First-principles data

Ag2MgGeS4 (Ama2) by PET-MAD-S 1.6+D3(BJ) (machine-learned potential) -> heat of formation -0.69 eV atom⁻¹
CuZnO2, film, in (110) orientation,, about 8 Å thick ({110} on the underlying tetragonal axes), with Pb for the outermost Cu by HSE03 -> magnetic moment 0.12 μ_B/atom
CoNi2Al3(100) surface (Cmmm), 8.1 Å film by PBEsol -> nearest-neighbor distance averaged over all atoms 2.417 Å, z_max − z_min of the slab's atomic positions 6.328 Å, smallest interatomic separation 2.362 Å
cubic perovskite BaZrO3 by PET-MAD-S 1.6+D3(BJ) (machine-learned potential) -> V/N 14.7 Å³ per atom [experimental value: volume 14.73 Å³/atom (diffraction)]
NiSi, film, in (100) orientation,, about 10 Å thick by PBE -> unit-cell parameter a 3.387 Å, lattice parameter b 5.607 Å, nearest-neighbor distance averaged over all atoms 2.285 Å, z_max − z_min of the atomic positions 9.357 Å
Si4GeC3 (P-43m) by r2SCAN+D3(BJ) (remark: doubtful) -> near-Fermi-level density of states (DOS, window half-width ≈ 0.4 eV) 0.083 states/eV per atom
Nb3CP2 (R32), neutral carbon antisite on the phosphorus site (C_P), 24-atom cell, from the pure elements by PBEsol -> ΔEf 2.03 eV
MnZn (Pm-3m), (110) surface, 8.3 Å film by LDA (remark: doubtful: it includes the strain energy of another functional's geometry) -> surface energy γ 2.01 J/m^2
Zn2SnGeO6 (R3), neutral Sn vacancy, 40-atom cell by WC -> net spin magnetic moment per cell 4 μB, largest local spin magnetic moment μ_spin 0.408 μB
VGeO4 (Cmmm), (010) surface, 9.7 Å film by PBEsol -> vacuum work function 5.26 eV
Sn2GeSi (P3m1) by PBE (remark: doubtful) -> near-Fermi-level density of states (DOS, window half-width ≈ 0.4 eV) 0.118 states/eV per atom
BiSb3SeTe5 (Cm), neutral Te vacancy (site 3 of 5), 30-atom cell, from the pure elements by LDA (remark: doubtful: it includes the strain energy of another functional's geometry) -> ΔEf 1.56 eV
alpha-Li2O(110) surface, 11.5 Å film by HSE06@PBE -> electron affinity 1.30 eV
Si5C (P3m1), boron atom occupying a carbon lattice site (B_C), 1 in 4 by GFN1-xTB (tight binding) -> near-Fermi-level density of states (DOS, window half-width ≈ 0.4 eV) 0.159 states/eV per atom
MoWSe4 (P-6m2), neutral Mo vacancy, 24-atom cell, from the pure elements by PBE+D3(BJ) -> ΔEf 5.30 eV
Na2CdPb (F-43m), neutral missing cadmium atom (v_Cd), 32-atom cell, from the pure elements by r2SCAN (remark: doubtful: it includes the strain energy of another functional's geometry) -> ΔEf 0.61 eV